Calculations on HfSi2Zr [No. 47] with DFT-r2SCAN (remark: doubtful) yield an average Fermi velocity of 4.075 10⁵ m/s.
Calculations on Ge3Si5 [No. 215] with r2SCANh yield a calculated energy gap of 1.14 eV.
Calculations on Pb4S3Se [No. 221] with WC (remark: doubtful: the gap is so narrow that the bands may be crossed or inverted) yield a calculated direct gap E_g,dir of 0.060 eV.
Calculations on CCrTaV [No. 164] (under 3 GPa pressure) with DFT (LDA) yield a volume change of -1.142 %.
With DFT-r2SCAN, we obtain for Ruddlesden–Popper FFeO3Sr2 (ferromagnetic) (remark: doubtful: it includes the strain energy of another functional's geometry) a formation enthalpy of -2.86 eV atom⁻¹.
Experiment gives Na (Im-3m) a plasma energy of 5.7 eV (by fitting optical data). With PW91, we obtain for Na [Fm-3m] a D(E) averaged from about 0.2 eV below to about 0.2 eV above E_F of 0.443 states/eV per atom, an average Fermi velocity of 11.06 10⁵ m/s, a free-carrier plasma energy averaged over all directions of 6.127 eV, a bulk resistivity × MFP, directional mean of 14.03 10⁻¹⁶ Ω m² and an E − E_bcc of 3.77 meV per atom.
Calculations on Co2FeNi [No. 139] with EAM (force field) yield an atomic volume of 11.2 Å³ per atom.
Calculations on NaLuTi2O6 [Amm2] (at 5 GPa) with DFT-HSE06 yield a calculated direct gap E_g,dir of 4.467 eV.
Calculations on I3P3Sb4 [No. 6] (under 1 GPa pressure) with MACE-MPA-0 (machine-learned potential) (remark: doubtful: it relaxed to a cell whose proportions differ from the given one's by over 8%) yield an atomic volume of 32.3 Å³ per atom.
Calculations on GaIn5P6 [No. 157] with PET-OMAD-S (machine-learned potential) yield a bulk modulus B of 66 GPa.
With PBE+D3(BJ), we obtain for Mg2O4Si [No. 164] (ε_[0001] = +1%, uniaxial) a hole effective mass m_h* harmonically averaged over directions of 3.617 m0.
Calculations on CrFe3O8V2 [No. 166] with DFT-r2SCAN yield a magnetization M of 1.35 Bohr magnetons per atom.
With DFT-r2SCAN, we obtain for O6Pb2TiZr [No. 99] (+2.4% (001) biaxial strain, out-of-plane dimension fixed) a calculated direct gap E_g,dir of 2.420 eV.
Calculations on RbInS2 [I-42d] (at 4.5 GPa) with DFT-r2SCAN yield a calculated energy gap of 2.40 eV.
Calculations on Ti2PtCu [P4mm] with DFT-PBEsol yield an atomic volume of 14.6 Å³ per atom.
With DFT-PBE, we obtain for Mo4N6RuZr [No. 156] (ε_[1-100] = -2%, uniaxial) a calculated energy gap of 0.00 eV.
Calculations on Al3Cu [No. 166] with DFT-PBE yield an atomic volume of 15.2 Å³ per atom.
Calculations on BaSrRu2O6 [Imm2] with DFT-r2SCAN (remark: doubtful: it includes the strain energy of another functional's geometry) yield a formation enthalpy of -2.00 eV atom⁻¹.
With LAK, we obtain for NiPd [No. 221] a magnetization M of 0.58 Bohr magnetons per atom.
Calculations on N4NbSc3 [No. 221] with DFT-PBEsol yield a bulk modulus B of 248 GPa.
Calculations on Fe3Ni8Pt [No. 47] (under biaxial strain of -1.5% in the (001) plane) with DFT-PBEsol yield a distance from Pt to its farthest first-shell neighbor of 2.579 Å and an out-of-plane strain normal to (001) of 1.757 %.
With DFT-PBE, we obtain for PbCdSeTe [R3m] (+1.2% biaxial strain in the (10-10) plane) a unit cell dimension c of 21.54 Å, a D_calc of 7.375 g/cc, an average nearest-neighbor distance of 2.988 Å, a shortest Te–neighbor distance in the first coordination shell of 3.045 Å, a distance from Te to its farthest first-shell neighbor of 3.255 Å and an out-of-plane strain normal to (10-10) of -1.159 %.
With DFT-PBE, we obtain for Hg2SeTe [P3m1] (remark: doubtful: it includes the strain energy of another functional's geometry) a formation enthalpy of -0.13 eV atom⁻¹.
Calculations on CrSeTe [No. 156] (+0.75% [0001]/[11-20] shear strain) with rev-vdW-DF2 yield a D(E) averaged from about 0.2 eV below to about 0.2 eV above E_F of 0.526 states/eV per atom, an average Fermi velocity of 4.315 10⁵ m/s, a near-E_F spin polarization of 55.53 %, a largest single-site spin moment (m_max) of 2.581 μB, a strain energy per atom of 0.071 meV per atom and a shear component of the stress tensor of 0.134 GPa.
With PBE+D3, we obtain for AlGa7Sb8 [No. 115] (remark: doubtful: the gap is so narrow that the bands may be inverted) a hole effective mass m_h* harmonically averaged over directions of 0.045 m0.
Calculations on antifluorite Li2Te (ε_[001] = -4.5%, uniaxial) with DFT-PBEsol yield a static dielectric constant κ of 8.2.
Calculations on Li5Sb [No. 155] with LAK yield a calculated energy gap of 0.00 eV.
With DFT (LDA), we obtain for InTe [C2/m] a minimum optical phonon frequency ω_min at the Γ point (imaginary modes negative) of 48.07 cm⁻¹.
Calculations on NiPt3Si4 [No. 107] with MACE-MPA-0 (machine-learned potential) yield an atomic volume of 13.8 Å³ per atom.
Calculations on Ge3Si2Sn [No. 119] (under biaxial strain of +2% in the (001) plane) with DFT-PBE yield a minimum optical phonon frequency ω_min at the Γ point (imaginary modes negative) of 61.73 cm⁻¹.
Calculations on BiO3Sc [No. 9] (under biaxial strain of -1.2% in the (100) plane) with DFT-PBEsol yield a cell length a of 9.885 Å, a lattice constant b of 5.713 Å, a unit cell dimension c of 9.901 Å, a D_calc of 7.545 g/cc, an average nearest-neighbor distance of 2.100 Å and a shortest O–neighbor distance in the first coordination shell of 2.068 Å.
With DFT-PBE, we obtain for GaN4Sc3 [No. 47] a D_calc of 4.848 g/cc, an average nearest-neighbor distance of 2.214 Å, a cell length a of 3.160 Å, a lattice constant b of 4.506 Å, a unit cell dimension c of 6.269 Å and a mean distance between the gallium site and the 6 closest atoms of 2.217 Å.